First-principles data

- MnRhSn4 (I422): r2SCAN meta-GGA atomic volume 20.2 A^3/atom
- RbEuAs$_2$O$_7$ (P1): r2SCAN meta-GGA atomic volume 18.3 A^3/atom
- Li5SeS2 (C2/m): r2SCAN meta-GGA atomic volume 16.9 A^3/atom
- CaZn2Si2 (I4/mmm): r2SCAN meta-GGA atomic volume 17.9 A^3/atom
- lutetium bismuth oxide LuBiO$_3$ (Pnma): r²SCAN+rVV10 atomic volume 15.2 A^3/atom
- B32 LiCd: r2SCAN meta-GGA atomic volume 18.6 A^3/atom
- cadmium neptunium oxide CdNpO$_4$ (Cmmm): r2SCAN meta-GGA atomic volume 14.0 A^3/atom
- HoNi₄Cd (F4̄3m): r2SCAN meta-GGA atomic volume 13.9 A^3/atom
- lutetium rhodium germanide Lu$_2$Rh$_3$Ge$_5$ (C2/c): r2SCAN meta-GGA atomic volume 17.3 A^3/atom
- ScBN$_2$ (I$\bar{4}$2d): r2SCAN meta-GGA atomic volume 8.6 A^3/atom
- PbMg(TeO3)2 (P-3m1): r2SCAN meta-GGA atomic volume 18.7 A^3/atom
- lithium palladium copper hydride Li$_2$PdCuH$_6$ (Fm$\bar{3}$m): r2SCAN meta-GGA atomic volume 8.0 A^3/atom
- lithium cobalt chloride Li$_2$CoCl$_4$ (Cmmm): r2SCAN meta-GGA atomic volume 19.0 A^3/atom
- lead mercury chromium oxide Pb$_2$HgCrO$_6$ (P2$_1$/m): r2SCAN meta-GGA atomic volume 16.3 A^3/atom; vs experiment: Pb2HgCrO6 (P-1): volume 16.56 Å³/atom (293 K, diffraction)
- MgCr2O4 (Fd-3m): r²SCAN+rVV10 atomic volume 10.3 A^3/atom; vs experiment: volume 10.33 Å³/atom (diffraction)
- rubidium vanadium oxide Rb$_3$VO$_4$ (I$\bar{4}$2m): r2SCAN meta-GGA atomic volume 21.0 A^3/atom
- sodium silver aluminum sulfide NaAgAl$_2$S$_4$ (I$\bar{4}$): r2SCAN meta-GGA atomic volume 21.9 A^3/atom
- intermetallic UPt$_2$Sn$_2$ (P4/nmm): r2SCAN meta-GGA atomic volume 22.3 A^3/atom
- BrCl$_3$ (Immm), no spin: DFT (PBE) atomic volume 40.9 A^3/atom
- rubidium silver nickel fluoride RbAgNi$_2$F$_6$ (R32): r²SCAN+U atomic volume 12.9 A^3/atom
- BaZn(O$_2$)$_2$ (I$\bar{4}$2d): r2SCAN meta-GGA atomic volume 16.0 A^3/atom
- ThCl$_2$F$_2$ (Pnma): r²SCAN+rVV10 atomic volume 20.3 A^3/atom
- intermetallic HfRhAl (Pnma): r2SCAN meta-GGA atomic volume 16.8 A^3/atom
- sodium aluminum phosphide Na$_3$AlP$_2$ (I$\bar{4}$2d): r2SCAN meta-GGA atomic volume 20.9 A^3/atom; vs experiment: Na3AlP2 (Ibam): volume 22.63 Å³/atom (diffraction)